First-principles data

Within DFT-LDA, a 2D sheet of GeSc$_{2}$S$_{2}$Te$_{2}$ (+2% biaxial strain in its plane) (remark: doubtful) is found to have a work function of 5.53 eV.

Within r2SCAN meta-GGA, In$_{2}$Al$_{3}$NAs$_{4}$ (space group Cm) is found to have a volume of 22.0 Å³/atom.

Within rev-vdW-DF2, Zr$_{3}$NbN$_{4}$ (space group Pm$\bar{3}$m) is found to have a density of states within about 0.2 eV of the Fermi level of 0.417 states/eV per atom.

PdMnSi (space group P$\bar{6}$2m) (on the lattice of NbMnSi) was studied in DFT (PBEsol), where its magnetic moment equals 0.93 μB/atom.

Within HSE06@PBE, Rb$_{2}$PtH$_{6}$ (space group Fm$\bar{3}$m) is found to have a calculated smallest direct gap of 5.014 eV.

TiSO5 (space group Pnma) (-2% uniaxial strain along [010]) was studied in DFT (PBEsol), where its volume equals 13.6 Å³/atom. When unstrained TiSO5 (Pnma) is measured, the volume is 12.95 Å³/atom (298 K, diffraction).

Within PBE+D3(BJ), KI3 (space group I4/mmm) is found to have a lattice constant a of 4.663 Å, a lattice constant c of 14.56 Å, a density of 4.405 g/cm³ and a mean distance to the nearest neighbour of 3.297 Å.

Within DFT (PBE), Hf$_{2}$ZrNbO$_{8}$ (space group R3m) is found to have a formation energy of -3.08 eV/atom.

Hf$_{2}$ZrTiO$_{8}$ (space group P$\bar{4}$m2) was studied in mBJ, where its calculated smallest direct gap equals 3.390 eV.

Within GLLB-SC, CdBe$_{3}$F$_{8}$ (space group C2/m) is found to have an electron effective mass of 0.73 m_e.

PtCdPb (space group P$\bar{4}$2m) was studied in DFT (PBE), where its density equals 11.73 g/cm³, its mean distance to the nearest neighbour equals 2.860 Å, its lattice constant a equals 6.646 Å and its lattice constant c equals 6.600 Å.

Within rev-vdW-DF2, Cd$_{2}$Ga$_{2}$O$_{5}$ (space group P$\bar{3}$m1) is found to have an electron effective mass of 0.19 m_e.

ilmenite-type LiTaO$_{3}$ (space group R$\bar{3}$) (+5.4% shear strain between [11-20] and [0001]) was studied in GW (G0W0 from PBEsol), where its calculated smallest direct gap equals 6.418 eV. As measured, unstrained LiTaO3 (R3c) has a smallest direct gap of 4.9 eV (298 K).

In$_{2}$GaSb$_{3}$ (space group P3m1) (+4.5% biaxial strain in the (10-10) plane) was studied in r2SCAN meta-GGA, where its density of states within about 0.2 eV of the Fermi level equals 0.030 states/eV per atom.

BaFBr (space group F$\bar{4}$3m) (at 4 GPa) was studied in HSE06@PBE, where its calculated band gap equals 7.38 eV. Experiment gives BaFBr (P4/nmm) at ambient pressure an optical gap of 7.6 eV (excitation spectrum threshold).

InAlP2 (space group P-4m2) was studied in DFT (PBEsol), where its density equals 3.724 g/cm³, its mean distance to the nearest neighbour equals 2.419 Å, its lattice constant a equals 4.005 Å, its lattice constant c equals 5.664 Å and its mean distance from the Al site to its 4 nearest neighbours equals 2.383 Å.

Within DFT (PBE), Ta$_{7}$WC$_{6}$Si$_{2}$ (space group Cm) (+1.6% uniaxial strain along [001], other dimensions held) is found to have a density of states within about 0.4 eV of the Fermi level of 0.391 states/eV per atom, an energy relative to the unstrained cell of 2.800 meV/atom and a uniaxial stress, positive in tension of 4.783 GPa.

Within DFT (PBE), a sheet of NbMoTe4 is found to have a density of states within about 0.2 eV of the Fermi level of 0.366 states/eV per atom.

ordered Sc$_{2}$Se$_{1.5}$Te$_{1.5}$ (space group C2) (+1.2% shear strain between [010] and [001]) was studied in DFT (PBEsol), where its calculated band gap equals 0.64 eV.

Within r2SCAN meta-GGA, zinc-blende GaSb (space group F-43m) (+2.4% biaxial strain in the (110) plane) is found to have a lowest optical phonon at the zone centre (negative if imaginary) of 213.8 cm⁻¹.

Within r²SCAN+rVV10, LaCd (space group Pm$\bar{3}$m) (on the lattice of LaZn) is found to have a density of states within about 0.2 eV of the Fermi level of 1.133 states/eV per atom and a mean Fermi velocity of 3.881 10⁵ m/s.

Within DFT-LDA, NbW$_{3}$S$_{8}$ (space group P$\bar{6}$m2) (-1% biaxial strain in the (0001) plane) is found to have a density of states within about 0.4 eV of the Fermi level of 0.186 states/eV per atom, an energy relative to the unstrained cell of 3.442 meV/atom and a mean in-plane stress, positive in tension of -3.219 GPa.

Within r2SCAN meta-GGA, Cu5CoSbO6 (space group Cc) is found to have a largest spin moment on one atom of 2.660 μB.

Au$_{3}$Ag$_{3}$Sn$_{2}$ (space group Amm2) was studied in vdW-DF-cx (remark: doubtful), where its density of states within about 0.2 eV of the Fermi level equals 0.308 states/eV per atom.

PdCu$_{7}$In$_{4}$ (space group P$\bar{3}$m1) (+0.5% uniaxial strain along [11-20]) was studied in DFT (PBEsol), where its lattice constant a equals 4.338 Å, its lattice constant c equals 10.83 Å, its density equals 9.466 g/cm³, its mean distance to the nearest neighbour equals 2.613 Å, its shortest distance from Cu to its first shell of neighbours equals 2.583 Å and its longest distance from Cu to its first shell of neighbours equals 3.209 Å.

Within GW (G0W0 from PBEsol), ordered GeS$_{0.25}$Se$_{0.75}$ (space group Pm) (+3.6% uniaxial strain along [100]) is found to have a calculated band gap of 1.38 eV. Experiment gives GeS0.25Se0.75 (alloy, Pnma) a band gap of 1.27 eV (nanostructure, diffuse reflectance).

half-Heusler YPtBi was studied in r2SCAN meta-GGA, where its volume equals 25.1 Å³/atom.

Within PET-OMat-S (machine-learned potential), RuPdNi$_{2}$Ge$_{4}$ (space group Pm) is found to have a volume of 14.8 Å³/atom.

NbRuCoAl (space group P4mm) (-1% uniaxial strain along [001]) was studied in DFT (PBE), where its volume equals 14.0 Å³/atom.

vacancy-ordered double perovskite PdCs2I6 was studied in DFT (PBE), where its lowest optical phonon at the zone centre (negative if imaginary) equals 20.41 cm⁻¹.

Within DFT (PBEsol), Hf3ZrN2 (space group Amm2) (+2.4% uniaxial strain along [001]) is found to have a volume of 15.4 Å³/atom.

Within DFT (PBEsol), Na2O (space group Fm-3m) is found to have a static dielectric constant of 7.3. In the lab, it shows a static permittivity of 15 (at 450 MHz).